DFT results

We ran rev-vdW-DF2 on CH2As4 (Pm) and found that its computed energy gap is 0.00 eV.

When monoclinic zirconium(IV) molybdate (C2/c) is calculated with GW (G₀W₀@r2SCAN), the computed energy gap is 4.59 eV.

We ran HSE on orthorhombic Cu₂Ir (Cmcm) and found that its computed energy gap is 0.00 eV.

When rhombohedral alite (C3S) (under uniaxial strain of +1% in the [0001] direction) is calculated with AK13, the computed energy gap is 5.98 eV.

We ran HSE on hexagonal HfNbAsP (P6₃mc) (using the HfZrAsP cell parameters) and found that its computed energy gap is 0.00 eV.

When LaYInGe (Amm2) is calculated with HSEsol+SOC, the computed energy gap is 0.00 eV.

We ran GGA-PBEsol on trigonal Ba₃CaRu₂O₉ (P3̄m1) and found that its computed energy gap is 0.00 eV.

When tetragonal Hf₂ZrAgN (P4/mmm) is calculated with HISS, the computed energy gap is 0.00 eV.

When InGa4As2P3 (R3m) is calculated with optB86b-vdW, the computed energy gap is 0.53 eV.

When cubic CaBeSi (F4̄3m) is calculated with r²SCAN, the computed energy gap is 0.85 eV.

We ran HSE on tetragonal Mg₅CdZn₄Sn₂ (I4/mmm) and found that its computed energy gap is 0.00 eV.

We ran HSE on hexagonal Rb₄Na₂AsP (P6̄m2) (using the K₄Na₂AsP cell parameters) and found that its computed energy gap is 0.99 eV.

When cubic Cs₃TeO₄F (P4̄3m) (biaxially strained by +1.5% in the (111) plane) is calculated with HSE, the computed energy gap is 5.04 eV.

We ran HSE on cubic niobium(IV) carbide (biaxially strained by +2% in the (110) plane) and found that its computed energy gap is 0.00 eV. Experimentally, unstrained NbC (NaCl type, Fm-3m) has a band gap of 0 eV (a metal, no gap).

We ran r2SCAN-L on hexagonal Cd₄Pd₂GaAl (P6̄m2) and found that its computed energy gap is 0.00 eV.

We ran optPBE-vdW on monoclinic Pb₄Sn₂SeSTe₄ (C2) and found that its computed energy gap is 0.36 eV.

We ran HSE on trigonal CuInSb (P3m1) (using the AuInSb cell parameters) and found that its computed energy gap is 0.00 eV.

When rock salt tin monotelluride (Fm3̄m) is calculated with WC, the computed energy gap is 0.00 eV. Experimentally, SnTe (Fm-3m) has a band gap of 0.3 eV (0 K).

When tetragonal HfTiIr₂Ag₂Ga₂ (P4̄m2) is calculated with HSE, the computed energy gap is 0.00 eV.

We ran MGGAC on Sc4S4TeSe (C2/m) and found that its computed energy gap is 1.86 eV.

When AlBN2 (R3m) (at 1.5 GPa) is calculated with HSE, the computed energy gap is 4.56 eV.

When In3Ga5P2As6 (R3m) (-0.8% biaxial strain in the (0001) plane) is calculated with GW (G₀W₀@r2SCAN), the computed energy gap is 0.81 eV.

When tetragonal WMo₈ (I4/mmm) (biaxially strained by +3.6% in the (100) plane) is calculated with BEEF-vdW, the computed energy gap is 0.00 eV.

When monoclinic BaAsPN₄ (Cc) is calculated with r2SCAN50+SOC, the computed energy gap is 6.89 eV.

When MgPb3Sn2Te6 (C2/m) (at 4 GPa) is calculated with HSE, the computed energy gap is 0.66 eV.

We ran HSE03+SOC on orthorhombic SrCaHf₂O₆ (Imm2) and found that its computed energy gap is 5.45 eV.

We ran HISS+SOC on rhombohedral WTiC₂ (R3̄m) and found that its computed energy gap is 0.00 eV.

We ran HISS on orthorhombic CaMgTi₄O₈ (Amm2) (remark: doubtful) and found that its computed energy gap is 1.46 eV.

When monoclinic Ca₂Ag₃In (Cm) is calculated with r²SCAN, the computed energy gap is 0.00 eV.

When cubic bismuth monotelluride (Fm3̄m) is calculated with BEEF-vdW, the computed energy gap is 0.00 eV.

We ran HSE on hexagonal CoSn (P6₃/mmc) and found that its computed energy gap is 0.00 eV. As measured, CoSn (P6/mmm) has a band gap of 0 eV (metallic, no gap).

When rhombohedral HfNbC₂ (R3̄m) (biaxially strained by +2% in the (112̄0) plane) is calculated with HSEsol, the computed energy gap is 0.00 eV.